Simulation summary

- thallium silver cadmium selenide (TlAgCd$_{2}$Se$_{4}$) [No. 31]: r²SCAN+rVV10 bulk elastic modulus 51 GPa
- cobalt scandium hafnium oxide (CoSc$_{2}$HfO$_{6}$) [No. 73], neutral O vacancy defect, O-rich: r²SCAN+U formation enthalpy 6.58 eV
- BaLu2Hf4S12 [C2/m]: r²SCAN+rVV10 heat of formation -2.01 eV per atom
- Al$_{2}$MnO$_{4}$ spinel [No. 227]: r²SCAN+U+rVV10 modulus of rigidity (G) 84 GPa, tensile modulus 221 GPa; vs lab value: shear modulus 88.7 GPa (single crystal, Brillouin scattering)
- N$_{4}$OSc$_{5}$(001) surface [No. 87]: r²SCAN WF 2.02 eV
- Ti-Os compound Ti$_{5}$Os$_{4}$ [No. 164]: r²SCAN ρ 12.44 g/cm³, energy relative to competing phases 16 meV per atom, E$_{coh}$ per atom 6.92 eV per atom, Fermi-level density of states 0.35 per eV per atom
- Sc2ZrTe4 [Cmmm]: r²SCAN+rVV10 volume 27.7 A^3/atom
- As$_{31}$Ge$_{8}$Si$_{8}$TlZn$_{16}$ [No. 1]: r²SCANh ρ 5.14 g/cm³